Simulation summary

Within MACE-MPA-0 (machine-learned potential), TiGeSi [F222] is found to have a mean atomic volume of 15 Å³ per atom. Within PBE, W2MoGe3Si3 [Cm] is found to have a lattice parameter a of 12.32 Å, a b lattice parameter of 4.648 Å, a unit-cell edge length c of 4.653 Å, a crystal density of 9.720 g/cm3, a mean nearest-neighbour distance of 2.626 Å and an angle β between the conventional lattice vectors a and c of 101.0 degrees. Rh3Se8 [R-3] was studied in PBEsol, where its lattice parameter a equals 8.463 Å, its unit-cell edge length c equals 10.13 Å, its crystal density equals 7.454 g/cm3, its mean nearest-neighbour distance equals 2.455 Å and its average distance from Rh to its 6 nearest neighbors equals 2.480 Å. Measurements on Rh3Se8 (R-3) find a = 8.544, c = 10.197 Å (diffraction). Within PET-OMat-S+D3(BJ) (machine-learned potential), In4As3Sb (11-20) [P3m1] (d_slab = 4.4 Å) is found to have a surface energy γ of 0.5 J/m^2.